According to DD-RSH-CAM, LiRuF₆ [#149] (+2.4% biaxial strain in the (0001) plane, other dimensions held) has a largest spin moment on one atom of 2.114 μB.
According to r2SCAN+D3(BJ), CuSiO₃ [#51] (+1% biaxial strain in the (001) plane) (remark: not the ground state) has a largest spin moment on one atom of 0.723 μB, an energy relative to the unstrained cell of 1.306 meV/atom and a mean in-plane stress, positive in tension of 1.848 GPa.
According to HSE, Pb₂Fe₂OS₂F₂ [#139] (-3% biaxial strain in the (001) plane, other dimensions held) has a largest spin moment on one atom of 3.426 μB, an energy relative to the unstrained cell of 24.08 meV/atom and a mean in-plane stress, positive in tension of -8.246 GPa.
Measurements on CuSeO3 (monoclinic, P21/c) find an ordered moment of 0.46 μB (for Cu, 1.5 K, neutron diffraction). At the r2SCAN+D4 level, CuSeO₃ [#2] (remark: not the ground state) shows a largest spin moment on one atom of 0.668 μB.
According to revTPSS, SrCuCl4 [I4/mcm] (remark: not the ground state) has a largest spin moment on one atom of 0.528 μB.
According to GGA-PBEsol, CaOsO4 [I41/a] has a largest spin moment on one atom of 0.714 μB.
According to LDA, MoGaOBr₄ [#5] has a largest spin moment on one atom of 0.840 μB.
According to r2SCAN50, SbCrF₆ [#148] has a largest spin moment on one atom of 2.619 μB.
At the HSE level, EuOH [#166] (-3% biaxial strain in the (0001) plane) shows a largest spin moment on one atom of 5.930 μB.
According to GGA-PBEsol, CsNdS2 [P63/mmc] (-1.5% biaxial strain in the (0001) plane) has a largest spin moment on one atom of 2.905 μB, an energy relative to the unstrained cell of 3.669 meV/atom and a mean in-plane stress, positive in tension of -1.247 GPa.
According to HSE, CoTaO₃ [#148] (on the lattice of CoVO3) has a largest spin moment on one atom of 2.254 μB.
At the MS-B86bl level, SrVO₂ [#166] (remark: not the ground state) shows a largest spin moment on one atom of 2.561 μB.